GaSb, +2.4% shear, axes [001] and [110] | PBE0 | calculated band gap: 1.36 eV [experiment: unstrained GaSb (F-43m): band gap = 0.67 eV]
IrSnTe₄ [C2/m], uniaxial strain ∥ [001]: +4.5% | LDA | cell volume per atom: 27.2 A^3/atom
Ca₂Cu₄SeO₃ [Cm] | HSE | calculated band gap: 0.00 eV
Ba₂AlNbO₆ [Fm3̄m], same cell size and shape as Ba₂AlBiO₆ | HSEsol | calculated band gap: 4.53 eV
TiVSi₂ [Immm] | HSE | calculated band gap: 0.00 eV
InTe [Fm-3m], -2.4% biaxial strain in the (111) plane | GGA-PBEsol | lowest optical phonon frequency at Γ (imaginary shown as negative): 93.54 cm^-1
CdBeSe₂ [Cm], same cell size and shape as MgBeSe₂ | LDA | calculated direct band gap: 1.451 eV
HfTa₂Pt₂S₁₀ [C2/m] | r2SCAN+D3(BJ) | unit-cell parameter a: 13.07 Å | b-axis length: 3.479 Å | lattice constant c: 13.26 Å | density: 6.901 g/cm3 | average nearest-neighbor distance: 2.412 Å | conventional unit cell angle β: 93.14 degrees